First-principles data

We ran r2SCAN+U on epsilon-FeO$_2$H and found that its volume is 8 Å³ per atom. Measurements on FeO2H (Pmn21) find a volume of 8.19 Å³/atom (diffraction).
When rhombohedral Zn$_3$Ni$_3$Li$_4$ in R-3m, rhombohedral is calculated with r2SCAN, the volume is 12 Å³ per atom.
When monoclinic Bi$_2$AuPd$_4$ in C2/m, monoclinic is calculated with r2SCAN+rVV10, the formation energy is -0.2 eV per atom.
When Ta3NbC4 in R-3m is calculated with PBEsol, the room-temperature resistivity is 17 micro-ohm cm.
We ran r2SCAN on Mg6Cd2Ga in P-62m and found that its total magnetic moment per atom is 0.0 μB per atom.
We ran r2SCAN on tetragonal AgSrO$_2$ in P4/mmm, tetragonal and found that its total magnetic moment per atom is 0.0 μB per atom.
We ran NEVPT2 on tetragonal ScKRb$_2$F$_6$ (ion: Cr3+, site: Sc) and found that its ⁴A2→⁴T2 transition energy of Cr³⁺ is 2.00 eV and its Cr³⁺ ⁴T1(F) band energy is 3.03 eV.
We ran r2SCAN on CsLiMnS2 in I-4m2 and found that its formation energy is -1.4 eV per atom.